Calculated properties

MgCo8CdB8 (P2_1/m, no. 11) by r2SCAN → net magnetization 0.00 μ_B/atom
Cs6Pb5GaBr18 (P-1, no. 2) by r²SCAN+rVV10 → incompressibility 19 GPa
Cs2K3Li3BaMgNi2As4S4 (P-1, no. 2) by HSE06 → calculated direct band gap 1.76 eV, calculated band-gap energy (incl. SOC) 1.71 eV
Cs2Y2Ti3O10 (C2/c, no. 15) by r²SCAN+U+rVV10 → atomic volume 14.0 A^3/atom
Fe3AlGeSi2 (Pmma, no. 51) by r2SCAN → incompressibility 202 GPa
CuIn31P31I (R3m, no. 160) by r²SCAN+rVV10 → density ρ 4.78 g cm⁻³, formation energy with respect to competing phases 18 meV per atom, cohesion energy 3.42 eV/atom
TiO3H4F2 (P-1) by r²SCAN+rVV10 → net magnetization 0.00 μ_B/atom
Al5O6 (C2/m, no. 12) by r2SCAN → formation energy per atom -2.82 eV/atom
TiPt5Al (P4/mmm, no. 123) by r²SCAN with the RPA's correction → mean formation energy of a set of vacancies (RPA-corrected) 1.79 eV
CsAlSb4 (Pnma, no. 62) by HSE06 → calculated direct band gap 0.89 eV, density ρ 4.91 g cm⁻³
Ho3Ga8 (Immm, no. 71), (114) surface by r2SCAN → adsorption energy of the undissociated H2 molecule with the r²SCAN meta-GGA -0.24 eV
Sc4NbGe3 (I4/mcm, no. 140), (001) surface by LDA → E_surf 1.73 J/m^2
ScTiN2 (P4/nmm, no. 129) by r2SCAN → formation energy per atom -2.04 eV/atom
CuInTe2 (P2_12_12_1, no. 19) by r²SCAN+rVV10 → atomic volume 29.6 A^3/atom [measured: CuInTe2 (I-42d): volume = 29.33 Å³/atom (diffraction)]
Hf16Ti6IrNbO48 (Cmmm, no. 65), start: r²SCAN by GW (G0W0 from r²SCAN) → calculated band gap Eg 2.76 eV
Cs2K2ZnIn2As4 (Pccm, no. 49) by a learned potential, on slabs that it relaxed and DFT didn't → area-weighted surface energy of the Wulff shape (MLIP-relaxed slabs, no DFT relaxation) 0.19 J/m^2, area fraction of the dominant facet family in the Wulff shape (MLIP-relaxed slabs, no DFT relaxation) 47 %, equilibrium crystal shape (ECS) flatness (slabs relaxed by ML potential, not DFT) 1.11, Wulff shape elongation (MLIP-relaxed slabs, no DFT relaxation) 3.04, Wulff particle sphericity Ψ (surface slabs relaxed by a machine-learning force field, not DFT) 0.72
Be4ThN4 (Cmmm, no. 65) by r2SCAN → calculated band gap Eg 1.85 eV
SbO(SO4)F (P21/c) by G0W0 with spin-orbit coupling → calculated band gap Eg 5.82 eV
NaCuMgSnS4 (I-4, no. 82) by HSE06+D3 → atomic volume 22.2 A^3/atom
Sc3HfC3 (I4_132, no. 214) by r²SCAN+rVV10 → atomic volume 14.7 A^3/atom
KCuSc2S4 (R3m, no. 160), (10-14) surface by r²SCAN+rVV10 → E_surf 0.63 J/m^2
RaZnAlSbTe2 (P222_1, no. 17), (100) surface by r²SCAN+rVV10 → ionisation potential from a semi-local functional 4.38 eV, depth of the conduction band minimum below the vacuum level in semilocal DFT 3.29 eV
Zr10NiSnSb4 (I422) by r2SCAN → density ρ 7.59 g cm⁻³, formation energy with respect to competing phases 21 meV per atom, cohesion energy 5.39 eV/atom, density of states at the Fermi level 0.68 per eV per atom
Tl2Sc6Sb3Se6 (P-31m, no. 162) by r2SCAN → shear modulus 23 GPa, Young's modulus (Y) 59 GPa
Ca5Pb6Bi4Te18 (C2/m, no. 12) by r²SCAN+rVV10 → formation energy per atom -0.78 eV/atom
TaWB2 (Amm2, no. 38) by r2SCAN → atomic volume 10.8 A^3/atom
Mg3Ga2Te4O18 (P321, no. 150) by r2SCAN → density ρ 5.56 g cm⁻³, formation energy with respect to competing phases 49 meV per atom, cohesion energy 4.32 eV/atom
Sr2GaS3 (C2/m, no. 12) by r²SCAN+rVV10 → incompressibility 46 GPa
Dy2NCl3 (Pbcn, no. 60), (110) surface by r²SCAN+rVV10 (remark: 4f levels left out) → ionization energy 6.56 eV
Sr10Ca2Ga4Al10O32Te (I-4, no. 82) by r2SCAN → density ρ 3.76 g cm⁻³, formation energy with respect to competing phases 16 meV per atom, cohesion energy 5.80 eV/atom
Na4BaTi2Si10B2O30 (P-1) by r²SCAN+rVV10 → formation energy per atom -3.01 eV/atom
2H-NaTaS2 by r2SCAN → net magnetization 0.00 μ_B/atom